Calculated properties

| crystal | symmetry | theory | remark | highest Γ-point phonon frequency [1/cm] | experiment |
|---|---|---|---|---|---|
| magnesium difluoride | I41/amd | DFT (r2SCAN) | without LO-TO splitting | 531 | MgF2 (P42/mnm): highest zone-centre phonon = 515 cm⁻¹ (polarized Raman scattering at room temperature) |
| Lu2CAt2 | P-3m1 | r²SCAN+rVV10 | without LO-TO splitting | 469 | - |
| BiSbSe3 | Pnma | r²SCAN+rVV10 | without LO-TO splitting | 203 | - |
| Ca2MgBiN | P4/mmm | DFT (r2SCAN) | without LO-TO splitting | 409 | - |
| CuPt2S4 | P2/m | DFT (r2SCAN) | without LO-TO splitting | 397 | - |
| NaHoP2O7 | P21/c | DFT (r2SCAN) | without LO-TO splitting | 1220 | - |
| TlAgThSe3 | Cmcm | r²SCAN+rVV10 | without LO-TO splitting | 191 | - |
| FeCo3 | Fm-3m | DFT (r2SCAN) | without LO-TO splitting | 259 | - |
| TaIr7 | Fm-3m | DFT (r2SCAN) | without LO-TO splitting | 205 | - |
| PdIrF6 | R-3 | DFT (r2SCAN) | without LO-TO splitting | 582 | - |
| α-MnSe | Fm-3m | DFT (r2SCAN) | without LO-TO splitting | 134 | - |
| C8H10K4O13 | C2 | r²SCAN+rVV10 | without LO-TO splitting | 3472 | - |
| Rb2Al2Sb2O7 | P-3m1 | DFT (r2SCAN) | without LO-TO splitting | 1009 | - |
| Y2Ru2Al | Immm | DFT (r2SCAN) | without LO-TO splitting | 321 | - |
| Sr2MnN3 | P-1 | DFT (r2SCAN) | without LO-TO splitting | 838 | - |
| PrZr3F15 | R3m | DFT (r2SCAN) | without LO-TO splitting | 653 | - |
| Ba2MgSbAs | Cmc21 | r²SCAN+rVV10 | without LO-TO splitting | 254 | - |
| Heusler Cu2ZrAl | Fm-3m | DFT (r2SCAN) | without LO-TO splitting | 267 | - |
| Ca2TiWO6 | P21/c | r²SCAN+U | without LO-TO splitting | 755 | - |
| AgSeF5 | Cc | DFT (r2SCAN) | has imaginary modes; without LO-TO splitting | 685 | - |
| MgRu2O6 | P321 | DFT (r2SCAN) | without LO-TO splitting | 722 | - |
| AlTeS3 | P21/c | r²SCAN+rVV10 | without LO-TO splitting | 505 | - |
| CuNb3O8 | P21/c | DFT (r2SCAN) | without LO-TO splitting | 853 | - |
| BaNi4O8 | R-3m | r²SCAN+U | without LO-TO splitting | 650 | - |
| mozartite CaMnSiO4(OH) | - | r²SCAN+U | without LO-TO splitting | 2547 | - |
| Mg2ZnMoN4 | I-42m | DFT (r2SCAN) | without LO-TO splitting | 866 | - |
| SnV3O9 | Cc | r²SCAN+U | without LO-TO splitting | 1008 | - |
| BiGaAl2S6 | C2/c | r²SCAN+rVV10 | without LO-TO splitting | 538 | - |
| trihafnium tetranitride | C2/m | DFT (r2SCAN) | without LO-TO splitting | 769 | - |
| Cu2ZnMnTe4 | I-42m | r²SCAN+rVV10 | without LO-TO splitting | 218 | - |
| La2MgMoO6 | P21/c | r²SCAN+U | without LO-TO splitting | 698 | - |
| Na3Y(CO3)3 | Ama2 | DFT (r2SCAN) | without LO-TO splitting | 1587 | - |